## alpha-manganese telluride (P63/mmc, hexagonal), -1% (0001) biaxial strain
SCAN results
net magnetic moment μ: 0.00 μB per atom

## MgMnTe2 (P-4m2), +1.2% uniaxial strain along [001]
r²SCAN results
net magnetic moment μ: 0.00 μB per atom

## FeCoB (Ima2, orthorhombic), +0.75% (001) biaxial strain
LDA results
net magnetic moment μ: 0.89 μB per atom

## TaCrMoC3 (P3m1, trigonal)
PW91 results
net magnetic moment μ: 0.29 μB per atom

## Co2ZrO4 (P41, tetragonal)
PBE+U results
net magnetic moment μ: 0.00 μB per atom

## MnPt3 (P4/mmm)
AM05 results
remark: not the ground state
net magnetic moment μ: 0.00 μB per atom
measured: MnPt3 (Cu3Au type, Pm-3m): saturation moment per atom 1.03 μB (77 K)

## K4CuP2 (R-3m, rhombohedral)
PBEsol+D3 results
net magnetic moment μ: 0.14 μB per atom

## Co3Au3Sb2 (P4mm, tetragonal)
PW91 results
net magnetic moment μ: 0.42 μB per atom

## CoGe (cobalt monogermanide) (Pm-3m, cubic)
PBEsol results
net magnetic moment μ: 0.35 μB per atom

## CrFeTeO6 (P42nm, tetragonal)
PBE+U results
net magnetic moment μ: 0.22 μB per atom

## NiPt (P-6m2, hexagonal)
r²SCAN results
net magnetic moment μ: 0.57 μB per atom
measured: NiPt (disordered, Fm-3m): saturation moment per atom 0.25 μB (disordered, vibrating sample magnetometer)

## cubic SrVO3, +1% (111) biaxial strain
PBE results
net magnetic moment μ: 0.00 μB per atom

## CoPt2Ni9 (P4/mmm, tetragonal)
PBEsol results
net magnetic moment μ: 0.72 μB per atom

## Pb2CrSe2Te (P3m1, trigonal)
PBEsol results
net magnetic moment μ: 0.53 μB per atom

## CoCl2 (cobalt chloride) (I-42d, tetragonal)
r²SCAN results
remark: not the ground state
net magnetic moment μ: 1.00 μB per atom

## Ni2PClBr2, sheet
PBE results
net magnetic moment μ: 0.21 μB per atom

## Fe2CoPt (Pmmm, orthorhombic)
TPSS results
net magnetic moment μ: 1.84 μB per atom

## CoFe3 (P4/mmm, tetragonal)
r²SCAN results
net magnetic moment μ: 2.45 μB per atom
measured: Fe0.75Co0.25 (alloy, Im-3m): saturation moment per atom 2.45 μB (magnetization)

## FeSb2 (Pa-3)
LDA results
net magnetic moment μ: 0.49 μB per atom

## KRb3Ni2O4 (Amm2)
PBE results
net magnetic moment μ: 0.40 μB per atom

## VZr3N4 (Cmmm, orthorhombic), with the lattice vectors of HfZr3N4
PBE results
net magnetic moment μ: 0.20 μB per atom

## CaCu5-type YNi5
PBEsol results
net magnetic moment μ: 0.23 μB per atom

## H4FeNiO4 (P2/m)
r2SCAN+rVV10 results
net magnetic moment μ: 0.60 μB per atom

## Co2NiAl3 (P-3m1)
PBE results
net magnetic moment μ: 0.19 μB per atom

## L10 NiFe (P4/mmm)
r²SCAN results
net magnetic moment μ: 1.75 μB per atom
measured: Fe0.5Ni0.5 (alloy, Fm-3m): saturation moment per atom 1.69 μB (experimental value quoted from Swartzendruber et al.)

## Cs2Bi2Fe2O7 (P-3m1, trigonal)
r²SCAN results
net magnetic moment μ: 0.00 μB per atom

## CoAl (R-3m), R-3m order
PBE results
net magnetic moment μ: 0.36 μB per atom

## Mn3PtO (P-4m2, tetragonal), ε_[110] = -0.8%, uniaxial
r²SCAN results
net magnetic moment μ: 0.00 μB per atom

## BaNi2P2O8 (R-3, rhombohedral), biaxially strained by +1.5% in the (10-10) plane, cell otherwise fixed
vdW-DF-cx results
net magnetic moment μ: 0.00 μB per atom

## MnZnPCl, two-dimensional (2D) nanosheet
PBEsol results
remark: not the ground state
net magnetic moment μ: 1.24 μB per atom

## TiAlO3 (R-3, rhombohedral)
SCAN results
net magnetic moment μ: 0.20 μB per atom

## MnFe3PdNi3 (P4mm), +0.5% uniaxial strain along [110]
PBE results
net magnetic moment μ: 1.76 μB per atom